First-principles data

- rhombohedral HfTiFe3As2 in R3m, 1:1 superlattice: PBEsol volume 13 Å³ per atom
- AgAuC2O6 in R-3, 1 + 1 superlattice: PBEsol volume 11 Å³ per atom
- orthorhombic TaTiIr10 in Pmmm, 1:1 superlattice: PBEsol volume 14 Å³ per atom
- TaMoCu3Ni3 in P3m1, 2 + 2 superlattice: PBEsol volume 12 Å³ per atom
- rhombohedral Ta3Ti3Ge2 in R32, 1:1 superlattice: r²SCAN volume 16 Å³ per atom
- RbLaS2 in R-3m: r²SCAN volume 31 Å³ per atom; vs experiment: volume 30.54 Å³/atom (293 K, diffraction)
- tetragonal AgGaS2 in P-4m2: PBEsol volume 21 Å³ per atom; vs experiment: AgGaS2 (I-42d): volume 21.30 Å³/atom (diffraction)
- CsRbCu2SSe in Amm2, 1 + 1 superlattice: PBEsol volume 33 Å³ per atom
- B1 VC: r²SCAN volume 9 Å³ per atom; vs experiment: volume 9.14 Å³/atom (diffraction)
- trigonal ZnCd5SeSTe4 in P3m1, 2:2 superlattice: r²SCAN volume 31 Å³ per atom
- orthorhombic SnGeS4 in P2221, 2:2 superlattice: r²SCAN volume 26 Å³ per atom
- Al2SbAs in P-6m2, 3 + 3 superlattice: PBEsol volume 21 Å³ per atom